Simulation summary

| Formula | Space group | Case | Theory | Remark | Result | measured |
|---|---|---|---|---|---|---|
| VWIrPt | Pmmm | - | r²SCAN | - | resistivity at 300 K 11.5 μΩ cm | - |
| AgInSe2 | No. 166 | uniaxial [1-100] strain of +1.5% | r2SCAN-L | - | volume 23.1 Å³ per atom | unstrained AgInSe2 (I-42d): volume = 27.27 Å³/atom (diffraction) |
| Ta2V4N3 | C2/m | - | LDA | - | energy of formation -1.21 eV per atom | - |
| SbSO3F | No. 11 | - | GW (G0W0@HSE06) | - | computed smallest direct gap 6.414 eV | - |
| La2CoRh2Ni | No. 12 | uniaxial [010] strain of +0.8% | LDA | - | density of states within about 0.2 eV of the Fermi level 0.814 states/eV per atom | - |
| Ga5N3P2 | No. 166 | - | LDA | doubtful: it includes the strain energy of another functional's geometry | energy of formation -0.17 eV per atom | - |
| BGe2P | No. 122 | - | r²SCAN | - | hole mass (harmonic mean over directions) 0.212 m_e; highest zone-centre vibration of the computed cell 672.0 cm⁻¹ | - |
| Pd2In3 | No. 164 | uniaxial [0001] strain of +1.2% | GGA-PBEsol | - | density of states within about 0.2 eV of the Fermi level 0.293 states/eV per atom; uniaxial stress, positive in tension 1.578 GPa | - |
| HfW2O8 | P-3m1 | +1.6% biaxial strain in the (0001) plane | DD-r2SCANH | - | computed smallest direct gap 6.880 eV | - |
| Mn2CSb | No. 194 | - | HSE | - | density of states within about 0.2 eV of the Fermi level 0.358 states/eV per atom; spin polarisation near the Fermi level 23.11 %; largest spin moment on one atom 4.003 μB | - |
| MgTe | No. 136 | - | optB88-vdW | - | volume 36.5 Å³ per atom | MgTe (P63mc): volume = 32.42 Å³/atom (diffraction) |
| V3Mo2 | No. 166 | - | LDA | without LO-TO splitting | top optical phonon 282 cm⁻¹ | - |
| CaMg6La | No. 187 | - | GGA-PBEsol | without LO-TO splitting | top optical phonon 226 cm⁻¹ | - |
| ordered W0.75Mo0.25Te2 | No. 187 | - | r2SCAN+rVV10 | - | density 8.986 g/cm³; mean distance to the nearest neighbour 2.722 Å; lattice constant a 3.540 Å; lattice constant c 28.41 Å; mean distance from the Te site to its 3 nearest neighbours 2.722 Å | - |
| La2Ag2O5 | No. 12 | under biaxial strain of -3% in the (100) plane | GGA-PBEsol | without LO-TO splitting | top optical phonon 607 cm⁻¹ | - |
| GeSi5 | No. 156 | - | r²SCAN | doubtful: it includes the strain energy of another functional's geometry | energy of formation 0.01 eV per atom | - |